Task: estimate the r²SCAN result for hexagonal FeSc6Te2 in P-62m.
Answer: incompressibility 71 GPa

Q: What does r²SCAN give for monoclinic Li2KCs2I5 in C2/m?
A: The incompressibility is 12 GPa.

Q: What does r²SCAN give for tetragonal Ga4Fe4MnCd3S16 in P-42m?
A: The incompressibility is 41 GPa.

Q: What does r²SCAN give for LaMoO3 in Pnma?
A: The incompressibility is 182 GPa.

Task: estimate the r²SCAN result for monoclinic AlBO3 in Cc.
Answer: incompressibility 235 GPa
In experiments on AlBO3 (R-3c), the bulk modulus is 207.2 GPa (synchrotron powder XRD in a diamond anvil cell at room temperature).

Q: What does r2SCAN+rVV10 give for tetragonal Mn2HSBr in I4mm?
A: The incompressibility is 29 GPa.

Q: What does r²SCAN give for orthorhombic TaScB4 in Immm?
A: The incompressibility is 260 GPa.

Q: What does r²SCAN give for tetragonal ZnPd2FeP in P4/nmm?
A: The incompressibility is 137 GPa.

Task: estimate the r²SCAN result for monoclinic MgBaNa2I6 in P2_1.
Answer: incompressibility 16 GPa

Task: estimate the r²SCAN result for rhombohedral Cu11Ni2Co4 in R-3m.
Answer: incompressibility 180 GPa

Q: What does r2SCAN+rVV10 give for tetragonal Mn2TeCl2 in I-4m2?
A: The incompressibility is 25 GPa.

Task: estimate the r2SCAN+U+rVV10 result for hexagonal MoF4 in P6_3/m.
Answer: incompressibility 27 GPa